Simulation summary

Compound, Symmetry, Case, Functional, Remark, Result, experimental value
MgCdVO4, "Cm, no. 8", -, MACE-MPA-0 (machine-learned potential), -, θD^el 422.9 K, -
Sr2N2F, "C2/c, no. 15", -, DFT (r2SCAN), doubtful: two programs disagree under PBEsol, average volume per atom 17.8 Å3/atom, -
TaMn4Ru, "F-43m, no. 216", under biaxial strain of +1% in the (111) plane, rVV10, -, average volume per atom 12.8 Å3/atom, -
KNa2H2F, Amm2, -, hybrid DFT (HSE06), -, computed band-gap energy 4.68 eV, -
BaSr2Ga, P4mm, -, DFT (r2SCAN), -, in-plane ρλ product 27.45 10⁻¹⁶ Ω m²; ρ0λ along c 46.50 10⁻¹⁶ Ω m², -
Ir2NiSi6, "P-3m1, no. 164", -, hybrid DFT (HSE06), -, average DOS within approximately ±0.2 eV of the Fermi level 0.197 states/eV per atom, -
half-Heusler ZrCoSb, -, -, evGW0@r2SCAN, -, computed band-gap energy 1.34 eV, -
Mg2FeH6, "Fm-3m, no. 225", under an applied pressure of 10 GPa, DFT (PBEsol), -, lattice parameter a 6.133 angstrom; volumetric mass density 3.182 g/cc; mean distance to the closest neighbouring atom 1.678 angstrom; shortest H–neighbor distance in the first coordination shell 1.538 angstrom; maximum distance from H to its first-shell neighbors 1.538 angstrom; relative change in volume ΔV/V0 -9.305 %, "Mg2FeH6 (Fm-3m) at ambient pressure: density = 2.74 g/cm³; Mg2FeH6 (K2PtCl6 type, Fm-3m) at ambient pressure: a = 6.446 Å"
SrNi2SiGe, "Fmm2, no. 42", -, optB86b-vdW, doubtful: it includes the strain energy of another functional's geometry, mixing energy relative to SrNi2Si2 and SrNi2Ge2 in the I4/mmm structure -0.583 meV/atom, -
Mo3WO12, "P1, no. 1", -, DFT (r2SCAN), -, Hill-averaged shear modulus GH 40.26 GPa; Hill Young's modulus EH 89.92 GPa; highest zone-center phonon frequency of the computed cell 1038 cm⁻¹; mixing energy relative to WO3 and MoO3 in the P21/c structure 2.807 meV/atom; Poisson's ratio (Voigt–Reuss–Hill average) 0.117; isotropic aggregate VP 4.218 km s⁻¹, -
Au4CaSb2, "R-3m, no. 166", -, r2SCAN+rVV10, -, formation energy -0.30 eV per atom, -
Ba10SbP7, C2, -, DFT (PBEsol), -, highest zone-center phonon frequency of the computed cell 367.4 cm⁻¹; mixing energy relative to Ba5P4 and Ba5Sb4 in the Cmce structure 16.47 meV/atom, -
BaLiIn3, I-4m2, -, DFT (LDA), doubtful: it includes the strain energy of another functional's geometry, formation energy -0.45 eV per atom, -
ZnCdSe2, P3m1, 1 + 1 superlattice, DFT (LDA), -, average volume per atom 24.2 Å3/atom, -
Ca3YAu4Li4, Cm, -, PET-MAD-S 1.6 (machine-learned potential), -, formation energy -0.55 eV per atom, -
PdPtAgIn, "I4/mmm, no. 139", -, DFT (PBEsol), without LO-TO splitting, highest Γ-point phonon frequency 196 cm⁻¹, -
CaYPt4Zn2, P-6m2, -, DFT (r2SCAN), -, average volume per atom 18.8 Å3/atom, -
BaCdSe2, P63/mmc, -, MACE-MPA-0 (machine-learned potential), -, formation energy -1.19 eV per atom, -
α-TiNBr, Pmmn, -, r2SCAN+D3(BJ), -, average volume per atom 18.2 Å3/atom, volume = 18.26 Å³/atom (diffraction)
Zn3V2O8, "Cmce, no. 64", -, N12, -, average volume per atom 11.0 Å3/atom, -
In2Ga4AlP7, Imm2, -1% uniaxial strain along [100], DFT (PBEsol), without LO-TO splitting, highest Γ-point phonon frequency 446 cm⁻¹, -
In2Al5P3As4, "R3m, no. 160", -, r2SCAN50, -, computed smallest direct gap 4.288 eV, -
In3BP4, "P-4m2, no. 115", -, DFT (PBEsol), -, K0 80 GPa, -
La2PSb, "P4/mmm, no. 123", -, LDA+U, -, average volume per atom 29.7 Å3/atom, -